Simulation summary

Q: What does DFT (PBE) give for LaNdO3 (space group P3m1) (-0.5% biaxial strain in the (0001) plane)?
A: The lattice constant a is 3.853 Å, the lattice constant c is 6.190 Å, the density is 6.909 g/cm³, the mean distance to the nearest neighbour is 2.392 Å, the shortest distance from O to its first shell of neighbours is 2.298 Å and the longest distance from O to its first shell of neighbours is 2.745 Å.

Q: What does DFT (PBE) give for Zr2TiO6 (space group Immm, no. 71) (external pressure of 1.5 GPa)?
A: The lattice constant a is 3.569 Å, the lattice constant b is 5.018 Å, the lattice constant c is 10.58 Å, the density is 5.721 g/cm³, the mean distance to the nearest neighbour is 2.132 Å and the shortest distance from Zr to its first shell of neighbours is 2.177 Å.

Q: What does DFT (PBEsol) give for Al2InAs3 (space group P3m1, no. 156)?
A: The lattice constant a is 4.111 Å, the lattice constant c is 10.08 Å, the density is 4.428 g/cm³, the mean distance to the nearest neighbour is 2.482 Å, the shortest distance from In to its first shell of neighbours is 2.576 Å and the longest distance from In to its first shell of neighbours is 2.631 Å.

Q: What does DFT (PBEsol) give for MgNi4Ge (space group P-6m2, no. 187) (external pressure of 10 GPa)?
A: The lattice constant a is 3.974 Å, the lattice constant c is 4.871 Å, the density is 8.269 g/cm³ and the mean distance to the nearest neighbour is 2.333 Å.

Q: What does DFT (PBE) give for Ni5Re4Ho2 (space group Ibam, no. 72)?
A: The lattice constant a is 8.185 Å, the lattice constant b is 16.82 Å and the lattice constant c is 4.824 Å.

Task: estimate the DFT (PBEsol) result for LaBiFe2O6 (space group R32) (-1.6% biaxial strain in the (0001) plane).
Answer: lattice constant a 5.374 Å, lattice constant c 13.20 Å, density 8.387 g/cm³, mean distance to the nearest neighbour 2.016 Å, shortest distance from O to its first shell of neighbours 1.916 Å and longest distance from O to its first shell of neighbours 1.933 Å

Task: estimate the DFT (PBE) result for GaInS3 (space group R32, no. 155).
Answer: lattice constant a 6.450 Å, lattice constant c 17.30 Å, density 4.486 g/cm³ and mean distance to the nearest neighbour 2.511 Å

Q: What does DFT (PBEsol) give for Ru2NbTi (space group Fm-3m, no. 225)?
A: The lattice constant a is 6.188 Å, the density is 9.614 g/cm³ and the mean distance to the nearest neighbour is 2.679 Å.

Task: estimate the DFT (PBEsol) result for Pb3Ge2Te5 (space group R-3m, no. 166) ((10-10) in-plane biaxial strain of +2%).
Answer: lattice constant a 4.352 Å, lattice constant c 55.53 Å, density 7.552 g/cm³, mean distance to the nearest neighbour 3.081 Å, shortest distance from Pb to its first shell of neighbours 3.212 Å and longest distance from Pb to its first shell of neighbours 3.243 Å

Task: estimate the DFT (PBEsol) result for NbTa2PS10 (space group Pmm2, no. 25) (external pressure of 1.5 GPa) (remark: doubtful: the cells may differ in a second way, such as a distortion that only some of them made, so their differences needn't come from the stated change).
Answer: lattice constant a 4.612 Å, lattice constant b 8.051 Å, lattice constant c 7.862 Å, density 4.587 g/cm³, mean distance to the nearest neighbour 2.255 Å and shortest distance from Ta to its first shell of neighbours 2.315 Å

Task: estimate the DFT (PBEsol) result for Ga7P4As3 (space group R3, no. 146) ((0001) in-plane biaxial strain of +1%).
Answer: lattice constant a 10.45 Å, lattice constant c 9.535 Å, density 4.622 g/cm³, mean distance to the nearest neighbour 2.383 Å, shortest distance from P to its first shell of neighbours 2.363 Å and longest distance from P to its first shell of neighbours 2.392 Å

Task: estimate the DFT-LDA result for NiPdGe2 (space group Pmn21, no. 31).
Answer: lattice constant a 3.487 Å, lattice constant b 5.483 Å, lattice constant c 5.922 Å, density 9.104 g/cm³ and mean distance to the nearest neighbour 2.381 Å

Task: estimate the PBE+D3(BJ) result for GaIn3Se4 (space group P3m1, no. 156) (+1% [0001] uniaxial strain).
Answer: lattice constant a 3.958 Å, lattice constant c 16.77 Å, density 5.331 g/cm³, mean distance to the nearest neighbour 2.617 Å, shortest distance from Ga to its first shell of neighbours 2.539 Å and longest distance from Ga to its first shell of neighbours 2.631 Å

Task: estimate the DFT (PBEsol) result for a nanosheet of niobium disulfide.
Answer: lattice constant a 3.323 Å, mean distance to the nearest neighbour 2.461 Å, height between the outermost atoms 3.083 Å, shortest distance from Nb to its first shell of neighbours 2.461 Å and longest distance from Nb to its first shell of neighbours 2.461 Å

Q: What does DFT (PBEsol) give for one-dimensional long-period superstructure Cu3Pd (space group P4/mmm, no. 123) (external pressure of 3 GPa)?
A: The lattice constant a is 3.649 Å, the lattice constant c is 25.31 Å, the density is 10.24 g/cm³, the mean distance to the nearest neighbour is 2.567 Å, the shortest distance from Cu to its first shell of neighbours is 2.564 Å and the longest distance from Cu to its first shell of neighbours is 2.580 Å.

Q: What does DFT (PBEsol) give for MgGeSi2N4 (space group I-4, no. 82) (external pressure of 16 GPa)?
A: The lattice constant a is 4.898 Å, the lattice constant c is 6.815 Å, the density is 4.248 g/cm³, the mean distance to the nearest neighbour is 1.833 Å, the shortest distance from Mg to its first shell of neighbours is 2.113 Å and the longest distance from Mg to its first shell of neighbours is 2.113 Å.

Task: estimate the r2SCAN+D3(BJ) result for TaInSe4 (space group P-6m2, no. 187).
Answer: lattice constant a 3.544 Å, lattice constant c 13.08 Å, density 7.140 g/cm³, mean distance to the nearest neighbour 2.671 Å, shortest distance from Se to its first shell of neighbours 2.620 Å and longest distance from Se to its first shell of neighbours 2.722 Å

Task: estimate the DFT (PBEsol) result for In2Sc2YN5 (space group R-3m, no. 166).
Answer: lattice constant a 3.295 Å, lattice constant c 39.32 Å, density 6.449 g/cm³ and mean distance to the nearest neighbour 2.297 Å

Q: What does r2SCAN meta-GGA give for AlGa3In4N8 (space group P3m1, no. 156) ((11-20) in-plane biaxial strain of -0.5%)?
A: The lattice constant a is 3.345 Å, the lattice constant c is 21.85 Å, the density is 6.307 g/cm³, the mean distance to the nearest neighbour is 2.007 Å, the shortest distance from Ga to its first shell of neighbours is 1.925 Å and the longest distance from Ga to its first shell of neighbours is 2.026 Å.

Task: estimate the DFT (PBE) result for ZrTiN2 (space group P4/mmm, no. 123) (external pressure of 4 GPa).
Answer: lattice constant a 3.134 Å, lattice constant c 4.420 Å, density 6.392 g/cm³, mean distance to the nearest neighbour 2.210 Å, shortest distance from N to its first shell of neighbours 2.210 Å and longest distance from N to its first shell of neighbours 2.216 Å

Q: What does DFT (PBE) give for CsRbFe4As4 (space group Cmmm) (-2.4% biaxial strain in the (100) plane)?
A: The lattice constant a is 5.381 Å, the lattice constant b is 14.90 Å, the lattice constant c is 5.182 Å, the density is 5.926 g/cm³, the mean distance to the nearest neighbour is 2.564 Å and the shortest distance from Cs to its first shell of neighbours is 3.482 Å.

Q: What does DFT (PBE) give for IrCoSc2O6 (space group C2/m, no. 12)?
A: The lattice constant a is 9.106 Å, the lattice constant b is 5.365 Å, the lattice constant c is 5.111 Å, the density is 6.849 g/cm³, the mean distance to the nearest neighbour is 1.966 Å and the β of the conventional cell is 121.9 °.

Task: estimate the DFT (PBEsol) result for Ti3HfO8 (space group P2, no. 3) (-2% [001] uniaxial strain).
Answer: lattice constant a 4.682 Å, lattice constant b 5.571 Å, lattice constant c 4.861 Å, density 5.895 g/cm³, mean distance to the nearest neighbour 1.885 Å and shortest distance from O to its first shell of neighbours 1.855 Å

Q: What does r2SCAN meta-GGA give for TiBaTe3 (space group P63/mmc, no. 194) ((0001) in-plane biaxial strain of -1%)?
A: The lattice constant a is 7.611 Å, the lattice constant c is 6.410 Å, the density is 5.866 g/cm³, the mean distance to the nearest neighbour is 2.979 Å, the shortest distance from Te to its first shell of neighbours is 2.772 Å and the longest distance from Te to its first shell of neighbours is 2.772 Å.

Task: estimate the PBE+D3(BJ) result for InVTe3 (space group P3m1) (-2% biaxial strain in the (0001) plane).
Answer: lattice constant a 4.028 Å, lattice constant c 10.17 Å, density 6.375 g/cm³, mean distance to the nearest neighbour 2.755 Å, shortest distance from Te to its first shell of neighbours 2.734 Å and longest distance from Te to its first shell of neighbours 2.784 Å

Task: estimate the r2SCAN meta-GGA result for Pb2SSe (space group C2/m, no. 12) ((001) in-plane biaxial strain of +3%).
Answer: lattice constant a 14.68 Å, lattice constant b 4.426 Å, lattice constant c 7.254 Å, density 7.493 g/cm³, mean distance to the nearest neighbour 3.032 Å and shortest distance from S to its first shell of neighbours 3.007 Å

In the lab, MnGe (P213) shows a = 4.795 Å (B20 (FeSi type), X-ray powder diffraction).
Task: estimate the DFT (PBEsol) result for manganese monogermanide (space group P213, no. 198).
Answer: lattice constant a 4.682 Å, density 8.256 g/cm³, mean distance to the nearest neighbour 2.386 Å, shortest distance from Ge to its first shell of neighbours 2.386 Å and longest distance from Ge to its first shell of neighbours 2.898 Å

When HgCuSBr (Pmma) is measured, a = 10.009, b = 4.138, c = 9.184 Å (diffraction, on the paper's own axes). When unstrained HgCuSBr (orthorhombic) is measured, the density is 6.6 g/cm³ (298 K, calculated from X-ray cell).
Task: estimate the DFT (PBE) result for HgCuSBr (space group Pmma, no. 51) ((100) in-plane biaxial strain of +3%).
Answer: lattice constant a 9.718 Å, lattice constant b 4.257 Å, lattice constant c 9.924 Å, density 6.084 g/cm³, mean distance to the nearest neighbour 2.432 Å and shortest distance from Cu to its first shell of neighbours 2.315 Å

Q: What does PBE+D3(BJ) give for TiSn2S4Se2 (space group P-3m1) (-0.8% biaxial strain in the (0001) plane)?
A: The lattice constant a is 3.608 Å, the lattice constant c is 17.51 Å, the density is 4.807 g/cm³, the mean distance to the nearest neighbour is 2.557 Å, the shortest distance from Sn to its first shell of neighbours is 2.569 Å and the longest distance from Sn to its first shell of neighbours is 2.668 Å.

Task: estimate the DFT (PBE) result for BaYbPBr (space group R3m) (-3.6% uniaxial strain along [0001]).
Answer: lattice constant a 4.486 Å, lattice constant c 21.74 Å, density 5.539 g/cm³, mean distance to the nearest neighbour 3.032 Å, shortest distance from Yb to its first shell of neighbours 2.902 Å and longest distance from Yb to its first shell of neighbours 3.197 Å

Q: What does DFT (PBEsol) give for HfZrPdPtSi2 (space group Pmc21) (+1.6% biaxial strain in the (010) plane)?
A: The lattice constant a is 3.928 Å, the lattice constant b is 7.451 Å, the lattice constant c is 6.656 Å, the density is 10.70 g/cm³, the mean distance to the nearest neighbour is 2.565 Å and the shortest distance from Pd to its first shell of neighbours is 2.466 Å.

Task: estimate the DFT (PBEsol) result for La2AuGe3Si3 (space group Amm2) (at 4 GPa).
Answer: lattice constant a 4.096 Å, lattice constant b 3.992 Å, lattice constant c 22.16 Å, density 7.119 g/cm³, mean distance to the nearest neighbour 2.550 Å and shortest distance from Si to its first shell of neighbours 2.370 Å